- orthorhombic ZrVSi2 in Pmmm: optB88-vdW energy of formation -0.28 eV per atom
- SnGeSe2 in Pmn21: rVV10 (remark: without LO-TO splitting) top optical phonon 202 cm⁻¹
- rutile SnO2, under biaxial strain of -2.4% in the (110) plane: LAK volume 11.8 Å³ per atom [expt.: unstrained SnO2 (P42/mnm): volume = 11.91 Å³/atom (diffraction)]
- trigonal CuAlTe2 in P3m1, at 4 GPa: PBEsol volume 25.4 Å³ per atom
- rhombohedral CdSnO3 in R32, uniaxially strained by +2.25% along [1-100], zero transverse strain: PET-MAD-S 1.6+D3(BJ) (machine-learned potential) energy relative to the unstrained cell 5.056 meV/atom, uniaxial stress, positive in tension 5.514 GPa
- Mg3FeB8 in Cmmm: r2SCAN net moment 0.25 μB per atom
- monoclinic ScYGa2N4 in Pm: PET-OMat-S (machine-learned potential) volume 13.9 Å³ per atom
- tetragonal Pt2NiCu9 in P4/mmm, under biaxial strain of -3% in the (110) plane: LDA strain normal to the (110) plane 3.542 %